DFT results

Ba3P2As4I4 (P3m1, trigonal) / DFT-PBE / lattice constant a 7.090 Å / lattice constant c 11.76 Å / density 4.158 g/cm³ / mean distance to the nearest neighbour 2.729 Å
Ge2ScSbTe5 (R3m, rhombohedral) / r2SCAN+rVV10 / volume 29.8 Å³/atom
NiPdGeSi (Pmn2_1, orthorhombic) / SevenNet-0 (machine-learned potential) (remark: doubtful: it relaxed to a cell whose proportions differ from the given one's by over 8%) / formation energy -0.43 eV/atom
stannite copper cadmium tin selenide (I-42m, tetragonal), +2% uniaxial strain along [110] / DFT (r2SCAN) / volume 24.7 Å³/atom [observed: unstrained Cu2CdSnSe4 (I-42m): volume = 24.26 Å³/atom (diffraction)]
ordered YSc0.5In0.5N2 (R3m, rhombohedral), at 16 GPa / MACE-MPA-0 (machine-learned potential) / volume 12.5 Å³/atom
ScRuPd (Imma, orthorhombic) / DFT-PBE / lattice constant a 4.970 Å / lattice constant b 5.246 Å / lattice constant c 7.806 Å / density 8.240 g/cm³ / mean distance to the nearest neighbour 2.689 Å
Sr3HfRuO7 (I4mm, tetragonal), +1.6% biaxial strain in the (001) plane / MACE-MPA-0 (machine-learned potential) / volume 14.6 Å³/atom
ordered Ta0.5Nb0.5C (P-6, hexagonal) / PET-OMAD-S (machine-learned potential) / lowest optical phonon at the zone centre (negative if imaginary) 109.0 cm⁻¹